We ran PET-OMat-S (machine-learned potential) on Cr2Rh2CoNi (Pm) and found that its atomic volume is 12.1 Å^3/atom. In experiments on unstrained NbCo2 (C15, Fd-3m), a = 6.773 Å (298 K). When C15 NbCo2 (Fd-3m) (-3.6% [111] uniaxial strain) is calculated with r²SCAN, the a-axis lattice constant is 6.637 Å, the mass per unit volume is 9.592 g/cm^3, the mean NN distance is 2.435 Å, the shortest bond length from Co to its first coordination sphere is 2.310 Å, the first-shell Co bond distance (max.) is 2.382 Å and the mean transverse normal strain is 1.009 %. We ran LDA on tetragonal Cu1 Ga2 P1 S2 (I-4m2) and found that its lowest ω_opt(Γ) (< 0 if imaginary) is 78.40 cm-1. Experimentally, unstrained B1 Co2 (I4/mcm) has an ordered moment of 0.764 μB (for Co, saturation magnetization). We ran LDA on tetragonal B1 Co2 (I4/mcm) (-1.2% biaxial strain parallel to (001)) and found that its D(E) averaged from about 0.2 eV below to about 0.2 eV above EF is 1.034 states/eV per atom, its spin polarization near EF is -48.05 %, its maximum local spin moment is 0.807 μB, its magnetocrystalline anisotropy energy (positive for an easy axis) is 0.000 meV atom⁻¹, its uniaxial magnetocrystalline anisotropy constant Ku (positive for easy axis) is -0.002 MJ/m³ and its element-resolved orbital moment for the most magnetic element is 0.027 μB. When triclinic C4H6N4O3Se2 (P-1) (-0.8% biaxial strain parallel to (100)) is calculated with HISS, the electron effective mass is 2.55 m₀. We ran HSE06 on cubic In4 Pt1 (Im-3m) (remark: doubtful) and found that its D(E) averaged from about 0.2 eV below to about 0.2 eV above EF is 0.481 states/eV per atom. We ran mBEEF on CaRuO4 (I41/amd) (-3% biaxial strain in the (001) plane) and found that its calculated Eg (direct) is 1.129 eV. Measurements on WO2 (P21/c) at ambient pressure find a volume of 11.09 Å³/atom (diffraction). We ran r²SCAN on rutile WO2 (under 4.5 GPa) and found that its atomic volume is 10.9 Å^3/atom.